DFT results

Crystal	Space group	Case	Method	Remark	Result	measured
monoclinic zirconium(IV) oxide	-	-	r²SCAN	-	shear modulus of elasticity 92 GPa; modulus of elasticity in tension 237 GPa	shear modulus 97 GPa (baddeleyite), Young's modulus 253 GPa (α)
Nb₂Rh₂B₃	P6₃/mmc, hexagonal	-	PET-MAD, harmonic, on a structure that the potential relaxed and DFT didn't	-	lowest zone-center optical phonon frequency (MLIP, imaginary shown as negative) 117 1/cm; highest Γ-point phonon frequency without LO-TO splitting (machine-learning potential) 872 1/cm; lowest vibrational wavenumber among modes that double the unit cell (machine-learned force field, negative when imaginary) 62 1/cm; imaginary soft-mode frequency from an ML potential (most negative value, 0 if none) 0 1/cm; maximum phonon frequency (machine-learning potential) 872 1/cm; ⟨ω_ph⟩ (ML potential) 356 1/cm	-
K₃Tc₂O₄F₃	I4/mmm, tetragonal	-	HSE	-	calculated E_g 1.83 eV	-
Cu3ScO3	C2221	-	r²SCAN	-	density 5.48 g cm⁻³; energy relative to competing phases 64 meV atom⁻¹; cohesive energy per atom 5.11 eV atom⁻¹	-
Cu15O12(AsO4)2	C2/m	-	r²SCAN	the magnetic order is undecided	maximum local magnetic moment 0.65 Bohr magnetons; volume magnetization μ_0M 0.03 T; min(E_non-FM) − E_FM -39 meV per magnetic atom	-
IrWSe5	P21/c	-	r2SCAN+rVV10	-	ΔH_f -0.40 eV atom⁻¹	-
SrLa3Y3HfO12	P1	(112) surface	r²SCAN	-	surface energy 1.18 J m⁻²	-
LiZn2GaSe4	I-42m	-	HSE	-	calculated minimum vertical gap between the valence and conduction bands 2.81 eV	-
NiAgZnBi2	P1	-	r2SCAN+rVV10	-	calculated E_g 0.00 eV	-
RuNF₂	P2₁/c, monoclinic	-	r2SCAN+rVV10	-	density 5.68 g cm⁻³; energy relative to competing phases -47 meV atom⁻¹; cohesive energy per atom 4.62 eV atom⁻¹	-
Ce2Co3AlH6	R-3m	no spin	r²SCAN	-	cell volume per atom 9.9 Å^3/atom	-
BiMoSbSe₅	P1, triclinic	-	r2SCAN+rVV10	-	calculated E_g 0.54 eV	-
Cr₆Co₃NiSi₂C₂	Pmm2, orthorhombic	-	r²SCAN	-	shear modulus of elasticity 90 GPa; modulus of elasticity in tension 227 GPa	-
InTiF₄	Pnna, orthorhombic	-	r2SCAN+U	-	density 4.20 g cm⁻³; energy relative to competing phases 2 meV atom⁻¹	-
Mn4Co3Ni	P4/mmm	-	r²SCAN	-	ΔH_f -0.11 eV atom⁻¹	-
TiMnGe	P-62m	-	r²SCAN	-	bulk modulus B 115 GPa	-
α-PbO2-type germanium(IV) oxide (021)	-	-	r²SCAN	-	surface energy 1.29 J m⁻²	-
SiTeO₅	P2₁, monoclinic	-	r2SCAN+rVV10	-	net magnetic moment μ 0.00 μB/atom	-
hafnium(IV) oxide (HfO₂)	Pnma, orthorhombic	-	r2SCAN+rVV10	-	cell volume per atom 11.5 Å^3/atom	HfO2 (P21/c): volume 11.53 Å³/atom (diffraction)
HfInGa2	P4/mmm	-	r²SCAN	-	cell volume per atom 18.7 Å^3/atom	-
Mn₃FeV₂F₁₂	P1̄, triclinic	-	r2SCAN+U	-	calculated E_g 1.88 eV	-
CoWBO₆	P321, trigonal	-	r2SCAN+U	-	net magnetic moment μ 0.00 μB/atom	-
VCo₃Pd₂	Pmmm, orthorhombic	-	r²SCAN	-	cell volume per atom 12.9 Å^3/atom	-
LiLa3HfTiO9	P-1	(1-13) surface	r²SCAN	-	surface energy 1.18 J m⁻²	-